DFT results

| compound | space group | case | method | result | experimental value |
|---|---|---|---|---|---|
| TlCuSe4 | P212121 | temperature: 300 | r2SCAN+rVV10 | lattice thermal conductivity along c at 300 K by the Boltzmann equation in r2SCAN 0.28 W/(m K) | - |
| monoclinic CuHf | Cm, monoclinic | - | r²SCAN | density 11.98 g/cm³; cohesive energy 5.27 eV/atom; states at Fermi level 0.71 per eV per atom | - |
| tetragonal BeTe2Zn | I-42d, tetragonal | - | HSEsol | calculated least direct gap 2.69 eV; calculated band gap with spin-orbit coupling 2.36 eV; density 5.54 g/cm³; energy above competing phases 8 meV/atom | - |
| cubic SrF2 | Fm-3m | - | r2SCAN0 | volume 16.0 Å³ per atom | volume = 15.54 Å³/atom (diffraction) |
| orthorhombic BMoRe | Fmmm, orthorhombic | - | r²SCAN | shear modulus 174 GPa; Young's modulus 448 GPa | - |
| monoclinic NaO7Si2Ta | Pc, monoclinic | - | r²SCAN | volume 13.6 Å³ per atom | - |
| trigonal AsCaIn2Sb | P-3m1, trigonal | - | HSE06+D3 | net moment 0.00 μB per atom | - |
| tetragonal AlGe5Pa2 | P4/mmm, tetragonal | - | r²SCAN | bulk modulus 110 GPa | - |
| rhombohedral P3SiW | R-3m, rhombohedral | - | rev-vdW-DF2 | bulk modulus 64 GPa | - |
| Sc2HfB6 | P6/mmm | - | r²SCAN | density 6.17 g/cm³; energy above competing phases 2 meV/atom; cohesive energy 6.69 eV/atom; states at Fermi level 0.23 per eV per atom | - |
| MnGaO3 | Pmma | - | HSE | net moment 0.00 μB per atom | - |
| orthorhombic Ca2Ga2O5 | Ima2, orthorhombic | wavelength: 248, thickness: 2000, diameter: 80, bias: 5, gap: HSE06, bands: semilocal | AMSET (on r2SCAN's bands) | mobility of electrons in the photodiode 112.6 cm²/(V s); mobility of holes in the photodiode 17.6 cm²/(V s) | - |